Calculated properties

crystal  symmetry  case  theory  result  observed
delta-AuSn(10-10) slab  -  t$_{film}$ = 15.0 Å  PBE  mean density of states in a window of roughly ±0.2 eV centred on E$_{F}$ 0.425 states/eV per atom  -
3R-MoSSe  R3m  sheet, 2 layers  rVV10  calculated band gap 0.9 eV  MoSSe (Janus 1H monolayer, P3m1): optical gap 1.75 eV (monolayer, 77 K, photoluminescence)
ordered AlP$_{0.5}$As$_{0.5}$(11-20) slab  R3m, No. 160  t$_{film}$ = 5.9 Å  rev-vdW-DF2  IP 5.6 eV  -
MnZrO$_{3}$  R3c, No. 161  -  PBE  highest spin moment of any atom 4.348 Bohr magnetons  -